| crystal | symmetry | case | theory | remark | result | lab value |
|---|---|---|---|---|---|---|
| Y4SbTe3 | Cmmm | - | SevenNet-l3i5 (machine-learned potential) | - | bulk modulus K 56 GPa | - |
| trigonal Ni-Pd-In-Bi compound NiPd3InBi | No. 156 | - | LDA | doubtful: it includes the strain energy of another functional's geometry | enthalpy of formation -0.13 eV per atom | - |
| tetragonal scandium aluminum gallium nitride (ScAl2Ga2N5) | No. 119 | (001) biaxial strain, ε = +1% | PBEsol | - | mean atomic volume 11.6 Å³/atom | - |
| trigonal tin(II) chloride | No. 164 | - | vdW-DF-cx | - | mean atomic volume 28.6 Å³/atom | SnCl2 (Pnma): volume = 26.49 Å³/atom (diffraction) |
| monoclinic Cd2Ge2Sb3P | No. 5 | lattice parameters set to Zn2Ge2Sb3P values | HISS+SOC | - | theoretical band-gap energy 1.05 eV | - |
| rhombohedral cobalt platinum nickel silicide (Co2Pt5Ni3Si5) | No. 160 | - | PET-OMat-S (machine-learned potential) | - | mean atomic volume 14.6 Å³/atom | - |
| KBrI6 | C2/m | - | SevenNet-l3i5+D3(BJ) (machine-learned potential) | - | mean atomic volume 44.4 Å³/atom | - |
| Co4ZnGa3 | R-3m | - | HSE06 | - | enthalpy of formation -0.02 eV per atom | - |